Calculated properties

GGA-PBE run on rhombohedral CrCl3 finished: largest atomic spin magnetic moment = 2.645 μ_B; vs measured: ordered moment = 2.86 μB (for Cr, at 5.5 K, by neutron diffraction, on a single crystal)
GGA-PBE run on PdNiGe2(100) slab [Pmn2_1, no. 31], 7.1 Å thick film finished: surface formation energy = 1.18 J/m²
DFT-LDA run on In3GaSe3S, nanosheet (remark: doubtful) finished: conduction band minimum below the vacuum level = 4.55 eV
GGA-PBE run on NbMoS3 [P2_1/m, no. 11] finished: N(E) within ~0.4 eV of E_F = 0.410 states/eV per atom
MACE-MPA-0 (machine-learned potential) run on Ba2ZnSb2 [C2/c, no. 15], substitutional cadmium on the zinc site, on 1 of 6 sublattice sites finished: energy of substitution = 0.12 eV
PBE0@PBE run on ordered Cd0.5Zn0.5S(11-20) slab [R3m, no. 160], 8.0 Å thick film finished: theoretical lowest direct band-gap energy E_dir = 3.671 eV
GGA-PBEsol run on CoTiO3(0001) slab [R-3, no. 148], 4.6 Å thick film finished: average distance from each atom to its closest neighbor = 1.845 Å, film thickness measured between the outermost atomic centers = 2.386 Å, shortest nearest-neighbor distance = 1.821 Å
GGA-PBE run on zinc blende Si0.5Ge0.5(110) slab [F-43m, no. 216], 21.8 Å layer with hydrogen surface passivation finished: conduction band minimum below the vacuum level = 3.64 eV
DFT-LDA run on MoRuCoPtSi8 [P2/m, no. 10] finished: atomic volume = 14.4 Å3/atom
RPBE run on Pt3Si2 [Cmcm, no. 63] finished: theoretical VBM–CBM gap = 0.00 eV
WC run on CoSi2, (110) thin film, around 11 angstroms thick, outermost silicon swapped out for copper finished: N(E) within ~0.2 eV of E_F = 0.544 states/eV per atom, spin polarisation in the vicinity of the Fermi level = -4.65 %, largest atomic spin magnetic moment = 0.469 μ_B
GGA-PBE run on Suzuki-type Na6MnCl8, neutral vacant sodium site, cell size N_atoms = 30 finished: net spin magnetization integrated over the cell = 9 μ_B, largest atomic spin magnetic moment = 4.186 μ_B
PET-MAD-S 1.6+D3(BJ) (machine-learned potential) run on Zr2SSe3 [Cm], neutral Zr vacancy (next to 2 S and 4 Se), 36-atom cell, from the pure elements (remark: doubtful: the cell, or its vacuum, may be too small for this result) finished: ΔE_f = 8.17 eV
DFT-LDA run on h-MgO [P63/mmc], (10-10) surface, 18.1 Å film finished: theoretical lowest direct band-gap energy E_dir = 3.085 eV; vs measured: bulk MgO (rock-salt, Fm-3m): band gap = 7.8 eV (approximate)
GGA-PBE run on Nb3MoCrN5 [P3m1], S substituting for N (site 3 of 5), 20% S finished: N(E) within ~0.4 eV of E_F = 0.573 states/eV per atom
GGA-PBE run on PbSi2C3 [Imm2] finished: lattice constant a = 3.277 Å, cell length b = 9.913 Å, lattice parameter c = 4.707 Å, volumetric mass density = 6.502 g/cm3, average distance from each atom to its closest neighbor = 1.950 Å, shortest nearest-neighbor distance = 1.883 Å
SCAN run on VWN2 [Pmm2, no. 25], substitutional tin on the tungsten site, with 25% tin (remark: doubtful: the average over energy may be far from the value at the Fermi level itself, and can even change the other way) finished: N(E) within ~0.4 eV of E_F = 0.371 states/eV per atom
GGA-PBEsol run on Ti2HfCN2(010) slab [Imm2, no. 44], 6.5 Å thick film finished: N(E) within ~0.2 eV of E_F = 0.308 states/eV per atom
GGA-PBE run on PdSeS(100) slab [Pca2_1, no. 29], 11.5 Å thick film (remark: doubtful: it includes the strain energy of another functional's geometry) finished: surface formation energy = 0.47 J/m²
GLLB-SC run on CaMg2Sb2 [P-3m1] finished: theoretical lowest direct band-gap energy E_dir = 2.503 eV
LAK run on wurtzite AlSb [P63mc], (10-10) surface, 15.0 Å film finished: theoretical VBM–CBM gap = 1.34 eV; vs measured: bulk AlSb (sphalerite, F-43m): band gap = 1.58 eV (300 K, indirect)
r²SCAN run on hexagonal CsCdBr3(10-10) slab, 13.2 Å thick film finished: ionisation energy = 6.08 eV
MACE-MPA-0 (machine-learned potential) run on ordered Ta0.5Nb0.5As2 [Cm, no. 8] finished: lowest zone-centre optic mode frequency (negative when imaginary) = 118.4 1/cm
r²SCAN run on Ta2NbN3 [P-6, no. 174], neutral vacant tantalum site (6-fold site), cell size N_atoms = 36 finished: N(E) within ~0.4 eV of E_F = 0.193 states/eV per atom